Simulation summary

Task: estimate the TM result for TaMo₅W₃ (Imm2, No. 44) (remark: doubtful: it includes the strain energy of another functional's geometry).
Answer: formation energy -0.06 eV per atom

Q: What does DFT-r2SCAN give for a neutral B vacancy (site 2 of 3) in Fe3B7O13Cl (R3c) (48-atom cell)?
A: The mean outward shift of the defect site's first shell of neighbours is 0.263 Å and the largest shift of a host atom is 0.482 Å.

Q: What does DFT-HSE06 give for VNi (P4/nmm, No. 129)?
A: The density of states within about 0.4 eV of the Fermi level is 0.560 states/eV per atom.

Task: estimate the PET-OMat-S (machine-learned potential) result for a substitutional iron impurity at the vanadium site (site 1 of 2) in TaWV₂S₈ (Pmm2, No. 25) (sublattice concentration 1/4) (remark: doubtful: it includes the strain energy of another functional's geometry).
Answer: substitution energy 1.29 eV

Task: estimate the DFT-PBEsol result for a substitutional nickel impurity at the lithium site (site 2 of 2) in Cs₂Li₃GaO₄ (Ibam, No. 72) (sublattice concentration 1/12).
Answer: theoretical widest gap near the Fermi level 0.727 eV and theoretical gap between filled and empty levels 0.727 eV

Task: estimate the MACE-MPA-0 (machine-learned potential) result for Lu₃InS₂O₄ (P1, No. 1).
Answer: formation energy -2.64 eV per atom

Task: estimate the DFT-r2SCAN result for a substitutional zinc impurity at the manganese site in BaSrMn₂O₅ (P4/mmm, No. 123) (sublattice concentration 1/8) (remark: not the ground state).
Answer: density of states within about 0.4 eV of the Fermi level 0.146 states/eV per atom, spin polarisation near the Fermi level 99.63 %, net spin moment of the cell 27 μB and largest spin moment on one atom 3.447 μB

Task: estimate the DFT-r2SCAN result for a substitutional phosphorus impurity at the nitrogen site (site 3 of 6) in Nb₆WCN₆ (Cm, No. 8) (sublattice concentration 1/12).
Answer: density of states within about 0.4 eV of the Fermi level 0.137 states/eV per atom

Q: What does DFT-PBEsol give for the Ni₂AlP(010) surface (P2₁/c, No. 14) (d_slab = 13.6 Å)?
A: The work function is 4.74 eV.

Q: What does DFT-PBEsol give for the (100) surface of SrAu4ZnIn (I-4m2) (10.6 Å film) (remark: doubtful)?
A: The density of states within about 0.2 eV of the Fermi level is 0.293 states/eV per atom.

Q: What does DFT-r2SCAN give for a substitutional zirconium impurity at the titanium site in Ti₃NbN₄ (Pm3̄m, No. 221) (sublattice concentration 1/12)?
A: The density of states within about 0.4 eV of the Fermi level is 0.427 states/eV per atom.

Task: estimate the DFT-HSE06 result for TaNbIn (I4mm, No. 107).
Answer: density of states within about 0.4 eV of the Fermi level 0.555 states/eV per atom

In the lab, undoped ZnSnO3 (R-3) shows an optical gap of 3.7 eV (at an unstated temperature, by optical absorption).
Q: What does DFT-HSE06 give for a substitutional chromium impurity at the tin site in ilmenite-type ZnSnO₃ (R3̄, No. 148) (sublattice concentration 1/8)?
A: The theoretical widest gap near the Fermi level is 2.594 eV, the theoretical gap between filled and empty levels is 2.594 eV, the net spin moment of the cell is 2 μB and the largest spin moment on one atom is 1.783 μB.

Task: estimate the HSE12s result for BaAg₂CuF₈ (I4̄, No. 82).
Answer: largest spin moment on one atom 0.865 μB

Task: estimate the SevenNet-0+D3(BJ) (machine-learned potential) result for Zn₂CdHgTe₂Se₂ (C2, No. 5).
Answer: formation energy -0.40 eV per atom

Task: estimate the HISS+SOC result for the Rh₂Pd(0001) surface (P3̄m1, No. 164) (d_slab = 19.8 Å).
Answer: work function 4.88 eV

Task: estimate the DFT-PBEsol result for As substituting for P in Ga2PSb (I-42d) (1 in 10).
Answer: substitution energy 0.14 eV

Task: estimate the PET-MAD-S 1.6 (machine-learned potential) result for the Ca₂NbN₃(001) surface (C2/c, No. 15) (d_slab = 5.3 Å).
Answer: surface energy 1.42 J/m²

Q: What does PET-OMat-S (machine-learned potential) give for Hf2ZrTiSe8 (P2/m) (remark: doubtful: it includes the strain energy of another functional's geometry)?
A: The formation energy is -1.27 eV per atom.

Task: estimate the DFT (LDA) result for a neutral vanadium vacancy (next to 8 V) in D03-type V₃Al (32-atom supercell) (remark: doubtful: the average over energy may be far from the value at the Fermi level itself, and can even change the other way).
Answer: density of states within about 0.4 eV of the Fermi level 1.049 states/eV per atom

Task: estimate the MS0 result for a neutral In vacancy (site 3 of 3) in Mg4AgIn5 (P4/mmm) (40-atom cell).
Answer: density of states within about 0.4 eV of the Fermi level 0.384 states/eV per atom

Q: What does DFT-HSE06 give for Mg₄PtSi₂ (R3̄m, No. 166)?
A: The theoretical band gap is 0.00 eV.

Q: What does DFT-r2SCAN give for the (100) surface of CaZrP (P4/nmm) (6.2 Å film)?
A: The surface energy is 1.29 J/m².

Task: estimate the DFT-HSE06 result for the ScPdAg(001) surface (Cmcm, No. 63) (d_slab = 10.7 Å).
Answer: density of states within about 0.2 eV of the Fermi level 0.415 states/eV per atom

Q: What does PET-MAD-S 1.6 (machine-learned potential) give for the RhCu₅(100) surface (Cmmm, No. 65) (d_slab = 7.3 Å)?
A: The surface energy is 1.91 J/m².

Q: What does r2SCAN+SOC give for Sn₂Ge₂BSi₇ (P1, No. 1) (close dopant pair) (remark: doubtful: it includes the strain energy of another functional's geometry)?
A: The interaction energy of the pair (negative for attraction) is 0.858 eV.

Task: estimate the DFT-HSE06 result for a substitutional strontium impurity at the lanthanum site in La₂BiS (R3̄m, No. 166) (sublattice concentration 1/14).
Answer: density of states within about 0.4 eV of the Fermi level 0.357 states/eV per atom

Task: estimate the PET-OMat-S (machine-learned potential) result for BaMnAs2O8 (C2/m) (remark: not the ground state).
Answer: bulk modulus 56 GPa

Task: estimate the DFT-r2SCAN result for Fe substituting for V in V3Co (Pm-3n) (1 in 24).
Answer: substitution energy 0.94 eV

Q: What does DFT-PBEsol give for PtCuAl₆ (Pmmm, No. 47)?
A: The bulk modulus is 109 GPa.

Q: What does DFT-r2SCAN give for the HgZnSeTe(100) surface (Pmn2₁, No. 31) (d_slab = 8.5 Å)?
A: The ionization energy is 5.48 eV.

Task: estimate the DFT (LDA) result for a neutral scandium vacancy in ScTaCr₄ (F4̄3m, No. 216) (24-atom supercell).
Answer: density of states within about 0.4 eV of the Fermi level 1.022 states/eV per atom